Calculated properties

Crystal, Symmetry, Functional, V/N [Å^3/atom], measured
Cs2In2(Te4O10)(TeO3)2, P-1, rVV10, 18.3, "volume 17.95 Å³/atom (298 K, diffraction)"
TiOCl (titanium(III) oxychloride), Pmmn, vdW-DF-cx, 16.3, volume 17.06 Å³/atom (diffraction)
rock-salt cesium fluoride, -, HSEsol, 26.3, volume 27.11 Å³/atom (diffraction)
monoclinic strontium aluminate, -, PBE0, 13.7, volume 13.71 Å³/atom (diffraction)
Ca2CuO3 (dicalcium cuprate), Immm, rVV10, 12.8, volume 12.56 Å³/atom (diffraction)
α-titanium(III) oxide, -, "PET-OMATPES (a learned potential that was trained on r2SCAN), at its own relaxed structure and not DFT's", 10.4, volume 10.44 Å³/atom (diffraction)
D022 vanadium trialuminide, -, vdW-DF3-opt2, 14.6, -
alpha-beryllium chloride, -, HSE06, 29.2, volume 22.58 Å³/atom (diffraction)